First-principles data

Fe3Co2 (space group No. 166), (0001) facet, 4.1 Å thick film
functional: LDA
work function φ: 4.22 eV

Sc2GaAlO6 (space group No. 146)
functional: PW91
V/N: 10.5 Å³ per atom

niobium phosphide (space group No. 109), (110) facet, 4.7 Å thick film
functional: HSEsol
calculated band gap: 0.00 eV
measured: bulk NbP (I41md): band gap 0 eV (a metal, no gap)

MnSbS2Br (space group No. 12), (010) facet, 5.7 Å thick film
functional: PBEsol
magnetic moment: 0.93 μ_B/atom

InGaAsSb (space group No. 156), neutral missing As atom (next to 1 Ga and 3 In), 32-atom supercell
functional: PBE
avg. 1NN radial relaxation around the defect (+ outward, − inward): -0.275 Å
maximum host-atom displacement: 0.493 Å

GeBi2Te4, P substituting for Te (next to 3 Bi) in a sheet, 1 out of 16
functional: PET-OMat-S (machine-learned potential)
substitution energy: 0.79 eV

InScAl2O6 (space group P21/c), (010) surface, 10.3 Å film
functional: LDA
E_vac − E_CBM: 4.79 eV

zinc-blende niobium mononitride, (110) facet, 10.1 Å thick film
functional: r²SCAN
work function φ: 4.21 eV
measured: NbN (phase not stated): work function 3.92 eV

LaCo2Ge2 (space group No. 139), (100) facet, 8.0 Å thick film
functional: r2SCAN+rVV10+SOC
calculated band gap: 0.00 eV

tungsten tetraboride (space group No. 71), Ta substituting for W, +1.5% biaxial strain in the (001) plane, 1/6 doping
functional: r²SCAN
mean density of states in a window of roughly ±0.4 eV centred on EF: 0.128 states/eV per atom

ordered Si0.5Sn0.5 (space group No. 186), (11-20) facet, H-terminated 4.2 Å slab
functional: PET-OMAD-S (machine-learned potential)
E_surf with the bulk solid and H2 molecules as reference states: 0.292 J/m²

MnZnS2 (space group No. 156), (11-20) facet, 7.7 Å thick film
functional: LDA
remark: not the ground state
ionisation energy: 5.01 eV